Computed values

According to optB86b-vdW, tetragonal magnesium lanthanum phosphide (MgLa2P2) (P4/mbm) (remark: doubtful: it includes the strain energy of another functional's geometry) has a ΔE_f of -1.23 eV atom⁻¹.

At the HSEsol level, Pt5Se8Te2 (P-3m1) shows a DOS near E_F (about ±0.4 eV) of 0.222 states/eV per atom.

According to r2SCAN, a neutral vacancy on the sulfur sublattice (site 3 of 4) in monoclinic thallium chromium sulfide (TlCr5S8) (C2/m) (supercell size: 28 atoms) (remark: not the ground state) has an avg. 1NN radial relaxation around the defect (+ outward, − inward) of 0.128 angstrom and a maximum atomic displacement in the host lattice of 0.367 angstrom.

At the PBEsol level, the (110) surface of Co5Pd (P4/mmm) (7.2 Å film) shows a DOS near E_F (about ±0.2 eV) of 1.226 states/eV per atom and a largest local magnetic moment (spin contribution) of 1.912 Bohr magnetons.

At the MACE-MPA-0 (machine-learned potential) level, cadmium at the zinc position (site 2 of 2) in monoclinic magnesium zinc oxide (MgZn2O3) (P21/m) (1/8 substitution) shows a ΔE_sub of 1.09 eV.

At the PBEsol level, a (1 1 0)-oriented surface of cubic Hf-Ti-Fe-Ir compound HfTiFeIr (F-43m) (4.4 Å thick film) shows a specific surface energy of 2.09 J m⁻².

At the HISS level, monoclinic AlB2Ga2P5 (Cm) shows a calculated band gap of 1.77 eV.

At the PBEsol level, a (1 0 0)-oriented surface of monoclinic Pd-Sn compound Pd5Sn (C2/m) (12.4 Å thick film) shows a calculated band gap of 0.00 eV.

According to rVV10, neutral interstitial tellurium in monoclinic Ga8S2Se5Te (Pm) (relative to the pure elements, supercell of 32 atoms) has an E_f of 2.04 eV.

At the MACE-MPA-0 (machine-learned potential) level, a neutral magnesium antisite on the silicon site (site 1 of 2) in orthorhombic magnesium metasilicate (MgSiO3) (Imm2) (relative to the pure elements, supercell of 30 atoms) shows an E_f of 4.22 eV.

At the PBEsol level, TiAuZn2 (P4/mmm) shows a length of lattice vector a of 3.902 angstrom, a unit cell dimension c of 4.004 angstrom, a crystal density of 10.23 g/cm³, an average nearest-neighbor distance of 2.759 angstrom and an average distance from Au to its 12 nearest neighbors of 2.784 angstrom.

At the OFR2 level, a (1 0 1)-oriented surface of tetragonal Sc-Ni-Ga compound Sc3Ni2Ga (P4/mmm) (12.0 Å thick film) shows a DOS near E_F (about ±0.2 eV) of 0.622 states/eV per atom.

At the PBEsol level, a (0 0 1)-oriented surface of orthorhombic Ti-Pt compound TiPt (Pnma) (10.9 Å thick film) shows a specific surface energy of 2.19 J m⁻².

When RbS2Sb (P-1) is measured, a = 6.473, b = 6.473 Å (experimental cell quoted from the ICSD, on the paper's own axes). At the r2SCAN level, triclinic RbS2Sb (P-1) shows a length of lattice vector a of 6.595 angstrom, a b of 6.609 angstrom and a unit cell dimension c of 12.08 angstrom.

At the PBEsol+DMFT level, manganese at the cobalt position in tetragonal La-Co-In compound LaCoIn5 (P4/mmm) (1/4 substitution) shows a long-time d-shell moment in the paramagnet (maximum over sites) of 3.081 Bohr magnetons and a highest instantaneous on-site magnetic moment of the d electrons of 3.322 Bohr magnetons.

According to r²SCAN+SOC, arsenic at the aluminum position (next to 6 Al and 8 Ru) in tetragonal Ru-Al compound Ru2Al3 (I4/mmm) (6.67% As doping) has a DOS near E_F (about ±0.4 eV) of 0.215 states/eV per atom.

As measured, Zn2PN3 (Cmc21) has a band gap of 3.7 eV (powder, diffuse reflectance). According to DD-PBE0, Zn2PN3 (Cmc21) has a calculated widest gap in the density of states around E_F of 4.445 eV and a calculated E_LUMO − E_HOMO of 4.445 eV.

At the PBEsol level, MgPt3Ga3 (R-3) shows a K_0 of 149 GPa.

According to PBEsol+D3(BJ), In substituting for Ga in GaAl5 (P-3m1) (1 in 4) (remark: doubtful: it includes the strain energy of another functional's geometry) has a ΔE_sub of 0.53 eV.

According to SevenNet-l3i5 (machine-learned potential), a (1 1 0)-oriented surface of tetragonal Co-Cu compound Co4Cu (I4/m) (11.7 Å thick film) has a specific surface energy of 2.71 J m⁻².

According to LDA, a neutral zinc antisite on the mercury site (site 3 of 3) in tetragonal cadmium mercury zinc sulfide (CdHg6ZnS8) (P-42m) (supercell size: 32 atoms) has a calculated E_LUMO − E_HOMO of 0.000 eV.

At the PBEsol level, orthorhombic AlBInSb3 (Imm2) shows a K_0 of 59 GPa.

According to HISS, a (1 0 1)-oriented surface of scheelite-type lutetium orthovanadate (I41/a) (13.5 Å thick film) has an electron affinity (EA) of 2.48 eV.

At the LDA level, the (11-20) surface of YTlGeBr6 (P312) (7.2 Å film) (remark: doubtful: it includes the strain energy of another functional's geometry) shows a specific surface energy of 0.21 J m⁻².

According to r2SCAN, titanium at the barium position in tetragonal barium copper oxide (BaCu2O2) (I41/amd) (10% Ti doping) (remark: doubtful: the moment doesn't fit the electron count, so bands are partly filled on this k-mesh) has a net spin magnetic moment per cell of 0.919 Bohr magnetons and a largest local magnetic moment (spin contribution) of 0.742 Bohr magnetons.

Experiment gives GaSe (trilayer, P-6m2) a band gap of 2.3 eV (few layers, film, 3 layers, scanning tunnelling spectroscopy). At the r²SCAN+D3(BJ) level, a two-dimensional crystal of gamma′-gallium(II) selenide (1-layer-thick film) shows a calculated band gap of 2.40 eV.

At the PET-OMAD-S (machine-learned potential) level, trigonal Ta-Cu-Al compound Ta3Cu2Al3 (P3m1) shows a cell volume per atom of 16.3 Å³ per atom.

At the r2SCAN level, a neutral vacancy on the phosphorus sublattice (next to 1 Al and 3 Ga) in rhombohedral Al3Ga5N4P4 (R3m) (supercell size: 48 atoms) shows an avg. 1NN radial relaxation around the defect (+ outward, − inward) of -0.421 angstrom and a maximum atomic displacement in the host lattice of 1.257 angstrom.

At the r²SCAN+SOC level, a (0 0 1)-oriented surface of orthorhombic Zr-Ag compound ZrAg4 (Immm) (14.5 Å thick film) shows a DOS near E_F (about ±0.2 eV) of 0.444 states/eV per atom.

At the PBEsol level, a (0 1 0)-oriented surface of monoclinic AlAs2In2Sb (Cm) (4.3 Å thick film) shows an ionization potential (IP) of 5.14 eV.

According to BLYP, a (1 1 1)-oriented surface of cubic nickel arsenide (Ni2As) (Fm-3m) (12.5 Å thick film) has a workfunction of 4.39 eV.

According to HSE06, a two-dimensional crystal of Mo2NbSSe5 has a DOS near E_F (about ±0.4 eV) of 0.237 states/eV per atom.